Computed values

Calculations on cadmium copper oxide (CdCu3O4) (space group No. 6) (biaxial ε_∥ = +2.4%, (001) plane) with PBEsol yield a length of lattice vector a of 5.304 Å, a cell length b of 3.385 Å, a unit-cell edge length c of 5.366 Å, a mass density of 6.387 g/cm³, a mean nearest-neighbour distance of 1.950 Å and a minimum distance from O to its nearest neighbors of 1.876 Å.
Calculations on Au4ClI3 (space group No. 8) (at 0.5 GPa) with HSE06@PBE yield a calculated bandgap energy of 2.46 eV.
Calculations on scandium hafnium oxide (Sc2HfO5) (space group No. 36) (uniaxial [100] strain of -2.4%) with PBEsol (remark: doubtful) yield a hole conductivity effective mass (directional harmonic mean) of 1.186 mₑ.
With LDA, we obtain for VHI (space group No. 194) a total magnetic moment per atom of 1.00 μB per atom.
With PBE+U, we obtain for potassium strontium manganese fluoride (K2SrMn2F8) (space group No. 166) a cell volume per atom of 18.8 Å3/atom.
Calculations on GeBi3SbTe7 (space group No. 156) with HSE06@PBE (remark: doubtful: the step to a band edge, which was taken from another method's bands, may not hold here) yield a calculated bandgap energy of 0.55 eV.
Calculations on Fe4SbAs (space group No. 99) with PBE yield a DOS near E_F (about ±0.2 eV) of 0.925 states/eV per atom, a DOS spin polarization near E_F of -42.49 % and a largest on-site spin moment of 2.457 μB.
With PBE, we obtain for BaPbO2S (space group P4/mmm) (at 10 GPa) a cell volume per atom of 18.4 Å3/atom.
With revPBE, we obtain for half-Heusler BiNiY (remark: without LO-TO splitting) a top zone-centre optical mode of 179 cm^-1.
Calculations on intermetallic RuFe3Sn4 (space group No. 146) with PET-OMat-S (machine-learned potential) (remark: without LO-TO splitting) yield a top zone-centre optical mode of 234 cm^-1.
With SevenNet-l3i5 (machine-learned potential), we obtain for strontium titanium tin oxide (Sr2TiSnO6) (space group No. 225) ((001) plane strained biaxially by +2%, remaining dimensions unchanged) a strain-induced change in total energy of 11.35 meV per atom and a direction-averaged in-plane stress σ_ip (positive for tension) of 6.610 GPa.
With PBEsol, we obtain for wurtzite AlSb ((10-10) plane strained biaxially by +2%, remaining dimensions unchanged) a strain-induced change in total energy of 8.507 meV per atom and a direction-averaged in-plane stress σ_ip (positive for tension) of 2.408 GPa.
With PBEsol, we obtain for PtNiGe2 (space group P21/m) (+1.5% biaxial strain in the (001) plane, other dimensions held) a DOS near E_F (about ±0.2 eV) of 0.353 states/eV per atom, a strain-induced change in total energy of 7.002 meV per atom and a direction-averaged in-plane stress σ_ip (positive for tension) of 5.167 GPa.
With PBEsol, we obtain for wurtzite BAs a length of lattice vector a of 3.361 Å, a unit-cell edge length c of 5.565 Å, a mass density of 5.229 g/cm³ and a mean nearest-neighbour distance of 2.063 Å. As measured, BAs (F-43m) has a density of 5.22 g/cm³.
Calculations on LiCo2Sn6 (space group P4/mbm) with PBE yield a total magnetic moment per atom of 0.00 μB per atom.
With PBEsol, we obtain for K2MoCl6 (space group Fm-3m) (+0.75% biaxial strain in the (111) plane) a total magnetic moment per atom of 0.22 μB per atom.
Calculations on V2Mo2SSe7 (space group P3m1) with rev-vdW-DF2 yield a total magnetic moment per atom of 0.14 μB per atom.
With PBE, we obtain for intermetallic CoCu (space group No. 187) a DOS near E_F (about ±0.2 eV) of 0.981 states/eV per atom, a Fermi velocity averaged over the Fermi surface of 3.255 10⁵ m/s, a DOS spin polarization near E_F of -65.86 % and a largest on-site spin moment of 1.562 μB.
Calculations on vanadium cobalt silicide (VCoSi) (space group No. 62) (biaxial ε_∥ = -1.5%, (001) plane) with PBEsol yield a cell volume per atom of 11.5 Å3/atom. In the lab, unstrained VCoSi (Pnma) shows a volume of 12.23 Å³/atom (293 K, diffraction).
With PBE, we obtain for TiZrLaLiO6 (space group No. 10) a G_VRH of 93.44 GPa and a VRH Young's modulus of 233.3 GPa.
With PBEsol, we obtain for SiGe (space group No. 194) a DOS near E_F (about ±0.2 eV) of 0.366 states/eV per atom, a G_VRH of 28.65 GPa, a VRH Young's modulus of 77.04 GPa and a total-energy difference E − E_R3 of 243.6 meV per atom.
Calculations on MnS (space group F-43m) (at 2 GPa) with PBE yield a DOS near E_F (about ±0.2 eV) of 0.474 states/eV per atom, a Fermi velocity averaged over the Fermi surface of 2.076 10⁵ m/s, a DOS spin polarization near E_F of -35.15 %, a largest on-site spin moment of 4.294 μB and a ΔH relative to the NiAs structure type of 59.59 meV per atom. In experiments on MnS (β, zinc blende, F-43m) at ambient pressure, the ordered moment is 5 μB (for Mn).
Calculations on GePtF6 (space group No. 166) with PBE0@PBE yield a calculated direct gap E_g,dir of 4.766 eV.
Calculations on Lu2Si2O7 (space group No. 12) (uniaxial ε_[100] = +2.4%, ε_⊥ = 0) with PBE0@PBE yield a calculated direct gap E_g,dir of 7.272 eV. When unstrained Lu2Si2O7 (C2/m) is measured, the optical gap is 7.15 eV (10 K, exciton peak in synchrotron VUV luminescence excitation).